gamma-SnF2 (P41212), (001) slab, 6.2 Å thin film by HSE06@PBE => computed smallest direct gap 4.215 eV
SnSi2CGe2 (Imm2), (100) slab, 3.8 Å thin film by GGA-PBEsol => electron affinity 4.05 eV
InGaAlP3 (Imm2), neutral vacancy on the phosphorus sublattice (next to 2 Al and 2 Ga), 30-site supercell, all Δμ = 0 relative to the elemental phases by PET-OMAD-S+D3(BJ) (machine-learned potential) => defect formation energy 3.46 eV
TiNbRu2 (Fm-3m) by SevenNet-0 (machine-learned potential) => volume 15.4 Å³/atom
3C-SiC by r2SCAN+D3(BJ) => volume 10.3 Å³/atom; vs experimental value: volume 10.35 Å³/atom (diffraction)
β-Si3N4 (P63/m), (0001) surface, 4.4 Å film by r2SCAN+D3(BJ) => electron affinity 4.31 eV; vs experimental value: Si3N4 (amorphous): electron affinity 2.1 eV
TaNbW2As8 (Cm) by GGA-PBEsol => volume 17.2 Å³/atom
PtIr (R-3m), (11-20) slab, 5.5 Å thin film by GGA-PBEsol => work function 5.37 eV
CuTaS3 (Pnma) by AM05 (remark: doubtful: it includes the strain energy of another functional's geometry) => energy of formation -0.74 eV/atom
Ga2SeS (P-6m2) by r2SCAN+D4 => energy of formation -0.74 eV/atom
rh-In2O3, zirconium at the indium position, substituted fraction x = 1/12 by r²SCAN => substitution energy -4.05 eV
FeCo4Ni (P3m1), gallium at the cobalt position (site 4 of 4), +1% equibiaxial strain parallel to (0001), Ga doping level 25% by GGA-PBE => density of states within about 0.4 eV of the Fermi level 0.982 states/eV per atom, spin polarisation near the Fermi level -33.48 %, net spin moment of the cell 7.072 μB, largest spin moment on one atom 2.325 μB